{"formula": "maslovite (PtBiTe)", "case": "(0 0 1)-oriented surface, 6.8 Å thick layer", "xc": "optB88-vdW", "ionization potential [eV]": 4.50}
{"formula": "pyrite-type RuSe₂", "case": "(0 0 1)-oriented surface, 5.9 Å thick layer", "xc": "r2SCAN", "ionization potential [eV]": 5.00}
{"formula": "Ga₂AlPSb₂", "sg": "P3m1", "case": "(11-20)-oriented surface, 6.3 Å thick layer", "xc": "PBEsol", "ionization potential [eV]": 4.98}
{"formula": "ordered Ga₀.₅Al₀.₅N", "case": "(11-20) surface slab, thickness ≈ 8 Å", "xc": "HSE06@PBE", "ionization potential [eV]": 6.59}
{"formula": "InAlN2", "sg": "P3m1", "case": "(11-20) surface, 5.0 Å film", "xc": "PBE", "ionization potential [eV]": 5.13}
{"formula": "Zn₂AsBr", "sg": "R3m", "case": "(11-20)-oriented surface, 10.1 Å thick layer", "xc": "PBEsol", "ionization potential [eV]": 4.98}
{"formula": "ScGaAlN3", "sg": "Imm2", "case": "(010) surface, 8.8 Å film", "xc": "optB88-vdW", "ionization potential [eV]": 4.68}
{"formula": "rhombohedral GeSe", "sg": "R3m", "case": "sheet, 1 layer", "xc": "LDA", "remark": "doubtful", "ionization potential [eV]": 6.23, "lab value": "GeSe (orthorhombic (GeS-type, Pnma)): ionisation energy = 5.47 eV (photoemission)"}